MnO [R-3m] was studied in r2SCAN, where its maximum site-projected spin moment equals 4.431 μB. As measured, it has an ordered moment of 4.7 μB (NaCl type, rhombohedrally distorted, for Mn).

CrGaS2Cl2 [Pmm2] was studied in HSEsol, where its maximum site-projected spin moment equals 3.050 μB.

Mg$_2$FeOF$_4$ [Cmcm, No. 63] was studied in PBE+U, where its maximum site-projected spin moment equals 3.760 μB.

HFeO2 [C2/c] was studied in PW91, where its maximum site-projected spin moment equals 3.561 μB. In experiments on HFeO2 (goethite, Pnma), the ordered moment is 3.8 μB (for Fe).

the manganese tin telluride MnSn$_3$Te$_4$ [Pm$\bar{3}$m, No. 221] was studied in AM05, where its maximum site-projected spin moment equals 4.281 μB.

MnNBr [P$\bar{6}$m2, No. 187] was studied in rVV10 (remark: not the ground state), where its maximum site-projected spin moment equals 4.314 μB.

the lithium iridium oxide Li$_2$IrO$_3$ [C2/m, No. 12] (+3% uniaxial strain along [001]) was studied in vdW-DF-cx, where its maximum site-projected spin moment equals 0.550 μB, its strain energy E$_s$ equals 1.682 meV per atom and its longitudinal stress in uniaxial tension (+) or compression (−) equals 1.398 GPa. When Li2IrO3 (Fddd) is measured, the ordered moment is 0.47 μB (for Ir, for a moment that rotates on an ellipse, at 5.6 K, by neutron diffraction, on a powder).

Within PBE+U, Ba3MgV2O9 [P-3m1] is found to have a maximum site-projected spin moment of 0.000 μB.